compound	symmetry	case	measured	method	result
In3AlPAs3	Pmm2	at 2 GPa	-	HLE17	theoretical smallest direct gap 0.696 eV
Ga3PAs2	I-4m2, tetragonal	-	-	DFT-HSE06	theoretical smallest direct gap 1.815 eV
GaAlAs2	Pmm2	-	-	DD-r²SCANH	theoretical smallest direct gap 2.154 eV
MgCd2S2Te	P3m1, trigonal	+3% biaxial strain in the (0001) plane	-	DSH	theoretical smallest direct gap 1.647 eV
SnPtS4	Imma, orthorhombic	-	-	DFT-HSE06	theoretical smallest direct gap 1.970 eV
Ag2TlBiCl6	R3, rhombohedral	+3% biaxial strain in the (0001) plane, other dimensions held	-	DFT-PBEsol	theoretical smallest direct gap 2.566 eV
LaRhF6	R-3, rhombohedral	-	-	DSH	theoretical smallest direct gap 8.537 eV
Cd2HgZnS4	Amm2, orthorhombic	-	-	PBEsol0	theoretical smallest direct gap 2.280 eV
ordered InP0.5As0.5	P3m1, trigonal	on the lattice of In2PSb	-	DFT-HSE06	theoretical smallest direct gap 0.154 eV
CaBeZnTe3	P3m1, trigonal	-	-	DFT-HSE06	theoretical smallest direct gap 2.373 eV; hole eff. mass (directional harmonic avg.) 0.475 m_0
AgGaTe2	I-42d	+2.4% shear strain between [100] and [001]	unstrained AgGaTe2 (I-42d): band gap = 1.36 eV	GLLB-SC	theoretical smallest direct gap 0.781 eV
ICl3 (iodine trichloride)	P-1, triclinic	-	-	HISS	theoretical smallest direct gap 3.519 eV